Task: estimate the LDA result for zinc-blende-type ZnO alloyed with Li and B at cation fractions of 16.7% and 16.7%, respectively (fully relaxed, single Zn<sub>32</sub>Li<sub>8</sub>B<sub>8</sub>O<sub>48</sub> SQS) (remark: not checked against measurements).
Answer: cell length a 4.341 angstrom

Task: estimate the PBEsol result for wurtzite-type GaN with boron substituted on 2.08% of the cation sites (fully relaxed, single Ga<sub>47</sub>BN<sub>48</sub> SQS) (remark: not checked against measurements).
Answer: cell length a 3.169 angstrom and cell parameter c 5.165 angstrom

Q: What does LDA give for GaN in the zinc blende structure with compensating vacancy concentrations of 2.08% on the cation sublattice and 2.08% on the nitrogen sublattice (fully relaxed Ga<sub>47</sub>N<sub>47</sub> supercell)?
A: The cell length a is 4.453 angstrom.

Task: estimate the r2SCAN result for YRh<sub>3</sub> (P6<sub>3</sub>/mmc).
Answer: cell length a 5.222 angstrom and cell parameter along the c axis 17.378 angstrom
As measured, it has a = 5.222 Å (CeNi3 type).

Task: estimate the r2SCAN+rVV10 result for wurtzite-structure AlN containing 8.33 at.% lithium and 16.7 at.% titanium relative to total cations (fully relaxed, single Al<sub>36</sub>Ti<sub>8</sub>Li<sub>4</sub>N<sub>48</sub> SQS) (remark: not checked against measurements).
Answer: cell length a 3.157 angstrom and cell parameter c 4.959 angstrom

Task: estimate the r2SCAN result for CsGa<sub>7</sub> (R-3m).
Answer: lattice parameter a (hexagonal setting) 6.640 angstrom and c (hexagonal axes) 28.905 angstrom

Q: What does PBEsol give for rock salt GaN with Er on 41.7% of the cation sites (stress-free, one quasi-random Ga28Er20N48 cell) (remark: not checked against measurements)?
A: The cell length a is 4.562 angstrom.

Q: What does LDA give for wurtzite-structure AlN containing 12.5 at.% gallium and 12.5 at.% gadolinium relative to total cations (fully relaxed, single Al<sub>36</sub>Ga<sub>6</sub>Gd<sub>6</sub>N<sub>48</sub> SQS) (remark: not checked against measurements)?
A: The cell length a is 3.183 angstrom and the cell parameter c is 5.072 angstrom.

Task: estimate the r2SCAN result for La<sub>2</sub>Te<sub>5</sub> (Cmcm) (lattice constants a < c < b) (remark: without dispersion, so weakly bound layers or chains may lie too far apart).
Answer: cell length a 4.485 angstrom, lattice parameter b 45.900 angstrom and cell parameter along the c axis 4.485 angstrom

Task: estimate the r2SCAN result for LiSr<sub>2</sub>Ge<sub>3</sub> (Fddd) (lattice parameters a < b < c).
Answer: cell length a 8.661 angstrom, lattice parameter b 15.055 angstrom and cell parameter along the c axis 18.379 angstrom

Task: estimate the HSE06 result for wurtzite-type AlN with scandium substituted on 41.7% of the cation sites (fully relaxed, single Al<sub>28</sub>Sc<sub>20</sub>N<sub>48</sub> SQS).
Answer: cell length a 3.308 angstrom and cell parameter c 4.982 angstrom

Q: What does PBEsol give for the polar Pca2₁ phase of Hf<sub>0.5</sub>Zr<sub>0.5</sub>O<sub>2</sub> with 12.5 cat.% Dy and compensating vacancies on 3.12% of O sites (fully relaxed, single Hf<sub>14</sub>Zr<sub>14</sub>Dy<sub>4</sub>O<sub>62</sub> SQS) (remark: not checked against measurements)?
A: The cell length a is 5.250 angstrom, the lattice constant b is 5.075 angstrom and the cell parameter c is 5.121 angstrom.

Q: What does r2SCAN+rVV10 give for AlN in the flat-layer P6_3/mmc-type hexagonal structure (planarity imposed), 16.7% of cation sites occupied by Sc (in-plane cell vectors of the wurtzite phase's (0001) plane scaled by +2% biaxial strain, one special quasi-random Al<sub>40</sub>Sc<sub>8</sub>N<sub>48</sub> cell) (remark: not checked against measurements)?
A: The cell length a is 3.244 angstrom and the cell parameter c is 4.351 angstrom.

Task: estimate the HSE06 (as a correction to r2SCAN forces) result for c-Si.
Answer: cell length a 5.432 angstrom
When it is measured, a = 5.431 Å (crystalline).

Q: What does r2SCAN+rVV10 give for rutile TiO<sub>2</sub> with 1 Ti replaced by Ge in a supercell of 8 formula units ((110) thin film at an equibiaxial strain of 0%, C2/m phase, axes of the rutile prototype with a ≤ b) (remark: not checked against measurements; for one orientation of the dopants)?
A: The a-axis length is 4.564 angstrom, the lattice parameter b is 4.564 angstrom, the unit-cell edge length c is 2.945 angstrom, the V/f.u. is 30.67 Å^3 and the largest deviation of α, β or γ from 90° is 0.2 °.

Task: estimate the PBEsol result for the polar Pca2₁ phase of Hf<sub>0.5</sub>Zr<sub>0.5</sub>O<sub>2</sub> with 18.8 cat.% La and compensating vacancies on 4.69% of O sites (fully relaxed, single Hf<sub>13</sub>Zr<sub>13</sub>La<sub>6</sub>O<sub>61</sub> SQS) (remark: not checked against measurements; the polar phase is strongly distorted).
Answer: cell length a 5.285 angstrom, lattice constant b 5.132 angstrom and cell parameter c 5.192 angstrom

Task: estimate the LDA result for the polar Pca2₁ phase of HfO<sub>2</sub> with 6.25 cat.% Y and compensating vacancies on 1.56% of O sites ((111) film, +2% biaxial strain, one Hf<sub>30</sub>Y<sub>2</sub>O<sub>63</sub> SQS) (remark: not checked against measurements).
Answer: cell length a 5.232 angstrom, lattice constant b 5.035 angstrom and cell parameter c 5.060 angstrom

Q: What does PBEsol give for the polar Pca2₁ phase of HfO<sub>2</sub> with 12.5 cat.% Al and compensating vacancies on 3.12% of O sites ((001) film, +2% biaxial strain, one Hf<sub>28</sub>Al<sub>4</sub>O<sub>62</sub> SQS) (remark: not checked against measurements; a more distorted form of the stress-free polar phase is lower)?
A: The cell length a is 5.348 angstrom, the lattice constant b is 5.076 angstrom and the cell parameter c is 4.974 angstrom.

Q: What does LDA give for a (111)-oriented SrTiO<sub>3</sub>/CaHfO<sub>3</sub> perovskite superlattice (3 and 1 cation planes in turn, stress-free, space group R3, pseudocubic axes a ≤ b ≤ c) (remark: not checked against measurements)?
A: The a-axis length is 3.890 angstrom, the lattice parameter b is 3.890 angstrom, the unit-cell edge length c is 3.890 angstrom, the V/f.u. is 58.86 Å^3, the ⟨B–X–B⟩ angle (B = octahedral cation, X = bridging anion) is 162.0 ° and the largest deviation of α, β or γ from 90° is 0.2 °.

Q: What does LDA give for perovskite-type SrTiO<sub>3</sub> in which zirconium replaces 1 of the titanium atoms in 4 formula units ((111) film biaxially strained by 0%, P1 structure, pseudo-cubic cell with a ≤ b ≤ c) (remark: not checked against measurements; for one orientation of the dopants)?
A: The a-axis length is 3.893 angstrom, the lattice parameter b is 3.896 angstrom, the unit-cell edge length c is 3.940 angstrom, the V/f.u. is 59.75 Å^3, the ⟨B–X–B⟩ angle (B = octahedral cation, X = bridging anion) is 165.6 ° and the largest deviation of α, β or γ from 90° is 0.4 °.

Q: What does r2SCAN give for YCd<sub>3</sub> (Cmcm) (with b the longest axis and c the shortest)?
A: The cell length a is 7.047 angstrom, the lattice parameter b is 10.935 angstrom and the cell parameter along the c axis is 4.845 angstrom.
As measured, YCd3 (Cmcm) has a = 7.044, b = 10.864, c = 4.837 Å (diffraction, on the paper's own axes).

Q: What does PBEsol give for (Al + Ta)-doped rutile TiO<sub>2</sub> (8-f.u. cell, Ti sites substituted with 1 Al and 1 Ta) ((101) film strained to lattice-match IrO<sub>2</sub>, minimum-energy configuration among those sampled, P1 space group, ideal rutile coordinate system) (remark: not checked against measurements; for one orientation of the dopants)?
A: The a-axis length is 4.634 angstrom, the lattice parameter b is 4.472 angstrom, the unit-cell edge length c is 2.959 angstrom, the V/f.u. is 30.66 Å^3 and the largest deviation of α, β or γ from 90° is 0.5 °.

Q: What does r2SCAN give for polar orthorhombic (Pca21) Hf0.5Zr0.5O2 with Si on 6.25% of the cation sites (stress-free, one quasi-random Hf15Zr15Si2O64 cell) (remark: not checked against measurements)?
A: The cell length a is 5.320 angstrom, the lattice constant b is 5.034 angstrom and the cell parameter c is 5.057 angstrom.

Q: What does r2SCAN+rVV10 give for wurtzite-type Al<sub>0.75</sub>Sc<sub>0.25</sub>N containing Ge at 12.5% of cation sites and charge-balancing cation vacancies at 4.17% of cation sites (fully relaxed, single Al<sub>28</sub>Sc<sub>12</sub>Ge<sub>6</sub>N<sub>48</sub> SQS) (remark: not checked against measurements)?
A: The cell length a is 3.236 angstrom and the cell parameter c is 4.999 angstrom.